compound; space group; case; method; remark; result; measured
α2-trititanium aluminide; -; -0.75% (0001) biaxial strain; MACE-MPA-0 (machine-learned potential); -; "E_strain 1.651 meV atom⁻¹; average in-plane stress (tensile positive) -2.148 GPa"; -
MgCuZn4O6; P3m1, #156; -; GGA-PBE; -; volume per atom 12.3 Å³/atom; -
rhombohedral germanium telluride; -; -; DFT-LDA; -; incompressibility 47 GPa; bulk modulus 36.7 GPa (resonant ultrasound spectroscopy at room temperature)
FeCoB2; Pmn2_1, #31; -1.5% (010) biaxial strain; GGA-PBE; -; "distance from iron to the furthest atom in its first coordination sphere 2.160 Å; lattice strain perpendicular to the (010) planes 1.816 %"; -
B7P3Sb4; R3m, #160; -; PW91; -; volume per atom 15.8 Å³/atom; -
Ti2InC; P63/mmc; -; GGA-PBEsol; -; electronic density of states near the Fermi level (within about 0.2 eV) 0.308 states/eV per atom; -
cubic potassium fluorosilicate; Fm-3m, #225; -; PET-OMat-S (machine-learned potential); -; volume per atom 15.6 Å³/atom; volume 14.99 Å³/atom (diffraction)
hexagonal close-packed silver; -; -; GGA-PBEsol; -; lowest optical-branch frequency at the BZ center (negative for an imaginary mode) 72.53 cm⁻¹; -
SnGeS2; Cc; -; rev-vdW-DF2; -; volume per atom 22.9 Å³/atom; -
HgTe; P3221; -0.5% biaxial strain in the (0001) plane; r²SCAN; without LO-TO splitting; highest phonon wavenumber at q = 0 (without LO–TO splitting) 176 cm⁻¹; HgTe (zinc blende, F-43m): highest zone-centre phonon 116 cm⁻¹ (film, 1.5 K, resonant Raman scattering)
In2Ge2O7; Fd-3m; -; HSE06@PBE; -; calculated band gap Eg 2.63 eV; In2Ge2O7 (C2/m): band gap 4.43 eV
calcium metatantalate; P4_2/mnm, #136; -; PET-OMat-S (machine-learned potential); without LO-TO splitting; highest phonon wavenumber at q = 0 (without LO–TO splitting) 841 cm⁻¹; -
W6FeNi; Pm-3, #200; -; GGA-PBEsol; -; net magnetic moment μ 0.27 μB/atom; -
Ni5Ga2Al3; P4/mmm, #123; -; PET-OMat-S (machine-learned potential); -; volume per atom 12.1 Å³/atom; -
body-centered cubic molybdenum; -; -; GGA-PBEsol; -; incompressibility 284 GPa; bulk modulus 261.2 GPa (bcc, polycrystal, 298 K)
SnSi5C6; Cm, #8; -; HSE06@PBE; -; calculated band gap Eg 1.77 eV; -
Cu2O; Pn-3m; -; revPBE+D3(BJ); -; volume per atom 12.9 Å³/atom; volume 12.97 Å³/atom (diffraction)
In7GaTe4Se4; Pm; +1% uniaxial strain along [100]; r2SCAN+D3(BJ); -; "E_strain 0.502 meV atom⁻¹; σ (uniaxial, tension positive) 0.524 GPa"; -
GeSc2SeTe3; Imm2, #44; -; r²SCAN; -; volume per atom 28.1 Å³/atom; -
Ga2SbAs; P3m1, #156; 12% unlike-species pairs, P3m1 ordering; r²SCAN; doubtful: it includes the strain energy of another functional's geometry; energy relative to the P3m1 ordering with 25% unlike pairs -1.950 meV atom⁻¹; -
MoCrS4; P-6m2, #187; -1.2% (0001) biaxial strain; r2SCAN+rVV10; -; "E_strain 4.411 meV atom⁻¹; average in-plane stress (tensile positive) -3.492 GPa"; -
cubic LAO; -; -; GGA-PBE; -; ΔHf -3.24 eV per atom; LaAlO3 (perovskite, R-3c): formation enthalpy -1801.6 kJ/mol (298 K)
PtPdGeSi; Pm, #6; +2.4% [100] uniaxial strain; GGA-PBEsol; -; calculated band gap Eg 0.00 eV; -
carbon; -; sheet, in-plane uniaxial ε = -2%, ⊥ shortest lattice translation; revPBE; -; WF 4.09 eV; -
Ca2Ta2O7; Fd-3m; -; GGA-PBE; -; static εr 68.2; Ca2Ta2O7 (monoclinic weberite polytype): static permittivity 22.6 (ceramic, microwave frequency, corrected for porosity)
WMoCSi; P3m1, #156; +2% (0001) biaxial strain; GGA-PBEsol; -; lattice strain perpendicular to the (0001) planes -1.340 %; -
ScGaO3; Pm-3m; -; MACE-MPA-0 (machine-learned potential); without LO-TO splitting; highest phonon wavenumber at q = 0 (without LO–TO splitting) 577 cm⁻¹; -
HfTiN2; P-6m2, #187; -1% (11-20) biaxial strain; DFT-LDA; doubtful; mean carrier speed at the Fermi energy 4.301 10⁵ m/s; -
B2 CoTi; -; -; MACE-MPA-0 (machine-learned potential); -; "Voigt–Reuss–Hill shear modulus 41.60 GPa; Hill Young's modulus EH 115.0 GPa; single-crystal elastic constant C11 199.3 GPa; single-crystal elastic constant C12 144.3 GPa; single-crystal elastic constant C44 54.88 GPa; isotropic Poisson ratio (VRH) 0.382"; shear modulus 54 GPa, Young's modulus 143 GPa, C11 203 GPa (rectangular parallelepiped resonance), C12 129 GPa (rectangular parallelepiped resonance), C44 68 GPa (rectangular parallelepiped resonance)
Y2NiCoO6; P-6m2, #187; -; HSE; not the ground state; calculated band gap Eg 0.00 eV; -
PtNi3; Cmmm; -; WC; -; net magnetic moment μ 0.52 μB/atom; Ni0.75Pt0.25 (alloy): saturation moment per atom 0.44 μB
CoNiTe2; P-3m1, #164; +2% [0001] uniaxial strain; SevenNet-l3i5 (machine-learned potential); -; lowest optical-branch frequency at the BZ center (negative for an imaginary mode) 22.05 cm⁻¹; -